Simulation summary

rock-salt InN [Fm-3m], started as rocksalt / LDA / energy difference ΔE with respect to the zincblende phase 129.8 meV/atom
NaMgPt4 [P-6] / PW91 (remark: doubtful: it includes the strain energy of another functional's geometry) / ΔEf -0.33 eV/atom
TaW2MoSe8 [Pmm2], -2% biaxial strain in the (010) plane / PBE+D3(BJ) (remark: doubtful) / density of electronic states g(E) within roughly 0.4 eV on either side of the Fermi level 0.277 states/eV per atom
SiMoN2F4 [Amm2] / PET-MAD-S 1.6+D3(BJ) (machine-learned potential) / GH 11.19 GPa / E_VRH 29.21 GPa / Voigt-Reuss-Hill Poisson ratio ν_VRH 0.304
Al2AsSb [R3m] / LDA / bulk modulus B 63 GPa
matlockite (PbFCl) [P4/nmm], at a pressure of 4 GPa / GLLB-SC / conduction-band effective mass 0.44 m0
2H-ScCuO2 / vdW-DF / atomic volume 13.5 Å3/atom [expt.: volume = 12.78 Å³/atom (200 K, diffraction)]
cubic barium zirconate, under 8 GPa pressure, initially orthorhombic Amm2 / PBEsol / calculated density 6.524 g/cm^3 / average distance from each atom to its closest neighbor 2.235 Å / shortest distance between zirconium and a neighbouring atom 2.064 Å [expt.: BaZrO3 (cubic, Pm-3m) at ambient pressure: density = 6.26 g/cm³ (theoretical (X-ray) density)]
YSc6N7 [R-3m], under biaxial strain of -1% in the (0001) plane / PET-OMat-S (machine-learned potential) / energy relative to the unstrained structure 3.354 meV/atom / half-trace of the in-plane stress tensor (compression negative) -4.546 GPa
BiSbSeTe2 [P21/m] / HSE06+D3(BJ) / calculated Eg 0.41 eV
TiZrMoSi6 [P2] / PET-MAD-S 1.6 (machine-learned potential) / GH 122.3 GPa / E_VRH 289.8 GPa / Voigt-Reuss-Hill Poisson ratio ν_VRH 0.185 / longitudinal sound velocity vl (polycrystalline) 7.838 km/s / transverse sound velocity vt of the polycrystalline aggregate 4.873 km/s / Debye temperature from elastic constants 656.4 K
Al5P3As2 [I-4m2], under biaxial strain of -2.25% in the (110) plane / rSCAN / atomic volume 20.8 Å3/atom